DFT results

Ge3As4 in P-43m, #215 / PBE0@PBE / calculated widest band gap in the vicinity of the Fermi level: 1.181 eV / calculated E_gap (HOMO-LUMO): 1.181 eV
BAl2P2As(100) slab in Imm2, #44, 9.2 Å film / DFT (PBEsol) / specific surface energy: 0.9 J/m2
Ga2Al2SbAs3 in Fmm2 / PET-OMAD-S (machine-learned potential) / G_Hill: 35.20 GPa / E_VRH: 88.50 GPa / highest phonon frequency at q = 0 for the cell used in the calculation: 350.0 cm⁻¹ / energy of mixing ΔE_mix (reference states: GaAlSb2 and GaAlAs2, both in space group P-4m2): 13.87 meV/atom
ZnMn(110) slab in Pm-3m, #221, 10.4 Å film / DFT (PBE) / magnetization M: 1.6 μ_B/atom
AlGa2In2Sb5 in C2221, #20 / PET-OMat-S (machine-learned potential) / formation energy: -0.1 eV atom⁻¹
CoMnAs in Pmm2, #25 / DFT-LDA / magnetization M: 1.0 μ_B/atom
InGa2Y3N6 in Cm, #8 / TPSS / hole eff. mass (directional harmonic avg.): 0.687 m_0
AlScBiLaO6 in R3, #146 / DFT-LDA / energy of mixing ΔE_mix (reference states: Bi2ScAlO6 and La2ScAlO6, both in space group R3): 8.873 meV/atom
V2F3Br3, sheet / r2SCAN meta-GGA / magnetization M: 0.5 μ_B/atom
ZnMgO2 in R-3m, #166, neutral Zn-site vacancy, 32-atom cell, from the pure elements / r2SCAN+D4 / formation energy: 5.5 eV
Hf2P3I3 in Pm, #6, sheet, 1 layer / PET-OMAD-S (machine-learned potential) (remark: doubtful: it includes the strain energy of another functional's geometry) / formation energy: -0.5 eV atom⁻¹
rock-salt titanium carbide(001) slab, 4.3 Å film / BLYP / WF: 3.5 eV [measured: work function = 3.8 eV ((001) face, experiment quoted from Oshima et al.)]
Si5C in I-4m2, (100) surface, 7.1 Å film, hydrogen-capped / PBEsol+D3(BJ) / electron affinity χ: 3.9 eV
Sr2ZrTiO6 in P4/mmm / rigid-ion Morse (force field) / energy of mixing ΔE_mix (reference states: SrTiO3 and SrZrO3, both in space group Pm-3m): 5.233 meV/atom
BiSnSbSe4 in R3m, #160, As substituting for Se (next to 3 Bi and 3 Sb), 1 in 16 / r2SCAN+rVV10 / calculated widest band gap in the vicinity of the Fermi level: 0.303 eV / calculated E_gap (HOMO-LUMO): 0.000 eV
In2AlAsSb2 in P3m1, (11-20) surface, 9.0 Å film / DFT (PBE) / mean NN distance: 2.664 angstrom / film thickness measured between the outermost atomic centers: 7.760 angstrom / shortest nearest-neighbor distance: 2.442 angstrom
RbBSe3(001) slab in P21/c, #14, 8.9 Å film / HSE06@PBE / calculated band gap: 2.7 eV
ZnAu(10-10) slab in P63/mmc, #194, 10.5 Å film / PBEsol+D3(BJ) / calculated band gap: 0.0 eV [measured: bulk ZnAu (CsCl type, Pm-3m): band gap = 0 eV (a metal, no gap)]
face-centered cubic nickel(111) slab, 6.0 Å film / WC (remark: doubtful: it includes the strain energy of another functional's geometry) / specific surface energy: 2.3 J/m2 [measured: Ni (Fm-3m): mean surface energy = 2.3 J/m²]
CuZrTa(100) slab in I4mm, #107, 4.3 Å film / DFT (PBE) (remark: doubtful: it includes the strain energy of another functional's geometry) / specific surface energy: 2.2 J/m2
sodium bismuth sulfide (NaBiS2) in R-3m, #166, (11-20) slab, 4.0 Å film / DFT (PBEsol) / specific surface energy: 0.3 J/m2
GaBSb2 in R3m, #160, Si substituting for Sb (next to 3 B and 1 Ga), 1 in 14 / r2SCAN meta-GGA (remark: doubtful: it includes the strain energy of another functional's geometry) / ΔE_sub: 0.2 eV
Al5GaSe6, sheet / PBE0@PBE (remark: doubtful) / VBM depth below vacuum: 6.5 eV
boron nitride (BN) in Fmm2, #42 / rSCAN / calculated band gap: 3.9 eV [measured: BN (hexagonal, P63/mmc): band gap = 5.9 eV]
FeSi2 in Fm-3m, (111) surface, 12.4 Å film / RPBE / N(E) within ~0.2 eV of EF: 0.814 states/eV per atom / maximum local spin moment: 0.000 Bohr magnetons
CuAu-ordered InGaP2 in P-4m2, neutral P vacancy, 32-atom cell / r2SCAN+rVV10 / maximum local spin moment: 0.078 Bohr magnetons
GaHf2Sb3 in P-4m2, #115 / DFT (PBE) / N(E) within ~0.4 eV of EF: 0.358 states/eV per atom
PdNiSi2 in P21, (100) surface, 4.5 Å film / WC / N(E) within ~0.2 eV of EF: 0.442 states/eV per atom
In3P2Sb in P3m1, #156, Te substituting for P (site 1 of 2), 1 in 8 / DFT (PBEsol) (remark: doubtful: it includes the strain energy of another functional's geometry) / ΔE_sub: 0.3 eV
NiPtCo(11-20) slab in P3m1, #156, 6.5 Å film / DFT (PBEsol) / N(E) within ~0.2 eV of EF: 1.196 states/eV per atom / spin polarisation in the vicinity of the Fermi level: -62.19 % / maximum local spin moment: 2.035 Bohr magnetons
ZnHgCdMgTe4 in I-4, #82 / PET-OMat-S (machine-learned potential) / C44: 20.70 GPa / highest phonon frequency at q = 0 for the cell used in the calculation: 241.4 cm⁻¹ / energy of mixing ΔE_mix (reference states: MgCd2ZnTe4 and MgHg2ZnTe4, both in space group I-4): 0.361 meV/atom
MoWSe4 in P-6m2, neutral W vacancy, 24-atom cell, from the pure elements / vdW-DF (remark: doubtful: it includes the strain energy of another functional's geometry) / formation energy: 3.7 eV